DFT results

Formula	Symmetry	observed	Method	Remark	ΔH_f [eV/atom]
TiTaNiGa5	P4/mmm	-	TM	doubtful: it includes the strain energy of another functional's geometry	-0.28
IrSn2	Fm-3m	-	HSE06	-	-0.38
C2H6N10O2	P-1	formation enthalpy = 425.7 kJ/mol, or 0.2206 eV/atom (oxygen bomb combustion calorimetry)	rVV10	-	0.05
CsMg4Bi3	P4/mmm	-	r²SCAN	-	-0.50
BaSrLaTaO6	Cm	-	r²SCAN	-	-3.41
Na2ScCoO4	P2/m	-	HSE06	-	-2.23
MgSn2Bi2	R-3m	-	AM05	-	-0.01
MoCrPt6	P4/mmm	-	LDA	doubtful: it includes the strain energy of another functional's geometry	-0.19
ordered Ga0.5Al0.5P0.25Sb0.75	C2	-	vdW-DF2	-	-0.34
VCr7	P4/mmm	-	TPSS	doubtful: it includes the strain energy of another functional's geometry	-0.02
MgTi3Fe4	R-3m	-	SevenNet-0 (machine-learned potential)	-	-0.29
Ga5Al2As4Bi3	R3m	-	PET-OMAD-S (machine-learned potential)	-	-0.10
VWO5	C2/c	-	r²SCAN	doubtful: it includes the strain energy of another functional's geometry	-2.38
Rb2InBiBr6	Fm-3m	-	LDA	-	-1.46
Zr2FeZn3	P63/mmc	-	PBEsol	-	-0.25
MgIn4Sb4S	R3m	-	PBEsol	-	-0.25